formula & symmetry & system & functional & cell volume per atom [Å^3/atom] & expt. \\
\hline
GeSi5N8 & Pm & -1% uniaxial strain along [010] & r²SCAN & 10.6 & - \\
KBiS2 & R-3m & - & r²SCAN & 27.2 & volume = 27.18 Å³/atom (293 K, diffraction) \\
GeSiO4 & Cmmm & -3% biaxial strain in the (001) plane & WC & 8.3 & - \\
TaNbVSi$_6$ & P2 & - & SevenNet-l3i5 (machine-learned potential) & 14.2 & - \\
ScVSi$_2$ & Pmn2$_1$ & +2% biaxial strain in the (001) plane & GGA-PBE & 15.9 & - \\
ScIn$_2$GaO$_6$ & R3 & +2.4% biaxial strain in the (0001) plane & GGA-PBE & 12.4 & - \\
infinite-layer CaCoO$_2$ & P4/mmm & +2% uniaxial strain along [100] & PET-OMat-S (machine-learned potential) & 12.4 & - \\
Ta6WSi7 & C2/m & - & GGA-PBEsol & 15.7 & - \\